Computed values

1. LaTaO4 (C2/c, no. 15): DFT (r2SCAN) volume per atom 13.8 Å³/atom; vs experimental value: LaTaO4 (Cmc21): volume 13.61 Å³/atom (diffraction)
2. Sb6O13 (Cm, no. 8): DFT (PBE) volume per atom 15.3 Å³/atom
3. La4O4Te3 (Amm2, no. 38): hybrid DFT (HSE06) volume per atom 23.3 Å³/atom
4. Sc3TiAs2 (P4/mmm, no. 123): DFT (PBE) volume per atom 18.9 Å³/atom
5. La2NiZnPb2 (P3m1, no. 156): DFT (r2SCAN) volume per atom 25.6 Å³/atom
6. Mn4Pt9Au3 (Pm-3m): DFT (r2SCAN) volume per atom 15.4 Å³/atom
7. MgV3O6 (R3, no. 146): r2SCAN+rVV10 volume per atom 9.8 Å³/atom
8. PbZnF4 (I4_1/a, no. 88): DFT (r2SCAN) volume per atom 14.9 Å³/atom